Simulation summary

K2CaH4 in I4/mmm by SevenNet-0 (machine-learned potential) => lowest optical phonon at the zone centre (negative if imaginary) 60.20 cm⁻¹
Bi2RuAlO6 in R-3, biaxially strained by +1.5% in the (0001) plane, cell otherwise fixed by r²SCAN => mean distance to the nearest neighbour 2.037 Å, shortest distance from Bi to its first shell of neighbours 2.375 Å, longest distance from Bi to its first shell of neighbours 2.436 Å
WNb2Mo4 in R3m by PET-OMAD-S (machine-learned potential) => shear modulus (Hill average) 28.10 GPa, Young's modulus (Hill average) 80.85 GPa, elastic constant C11 308.1 GPa, elastic constant C12 158.7 GPa, elastic constant C13 171.0 GPa, elastic constant C33 370.8 GPa
NbMoSi in Pnma, 5 GPa by PET-OMAD-S (machine-learned potential) => volume 14.9 Å³ per atom
Ba3CaTa4Ir4 in I4mm by PET-OMat-S (machine-learned potential) => volume 27.7 Å³ per atom
K2NaSbO4 in I-4 by HSE (remark: doubtful: it relaxed to a cell whose proportions differ from the given one's by over 8%) => energy of formation -1.61 eV per atom
Rh6Pt in C2/m, +0.8% axial strain in the [010] direction by r²SCAN => density of states within about 0.2 eV of the Fermi level 1.354 states/eV per atom, energy relative to the unstrained cell 0.860 meV/atom, uniaxial stress, positive in tension 2.415 GPa
K2CAs2 in C2/m by DD-r²SCANH => computed band gap 2.82 eV
Rh2VAl in Fm-3m by PET-OMat-S (machine-learned potential) (remark: without LO-TO splitting) => top optical phonon 294 cm⁻¹
AlSb in F-43m by r²SCAN => volume 29.6 Å³ per atom [measured: volume = 28.86 Å³/atom (diffraction)]
LaFe2Ge in P63/mmc by HSE (remark: doubtful: the cell isn't fully relaxed) => net moment 1.29 μB per atom
TaNi3Si2 in C2/m by HSE => density of states within about 0.4 eV of the Fermi level 0.366 states/eV per atom
Nb2VNi in Ama2, -1.6% axial strain in the [010] direction by GGA-PBEsol => volume 14.6 Å³ per atom
Pb2Hg2SnSe5 in R3m by GGA-PBEsol => volume 25.7 Å³ per atom
Hf2O in P-3m1 by r²SCAN => volume 15.2 Å³ per atom
NbW3Ni4Ge4 in Pm, +1.5% (001) biaxial strain by r²SCAN => longest distance from Ni to its first shell of neighbours 2.407 Å, strain normal to the (001) plane -1.537 %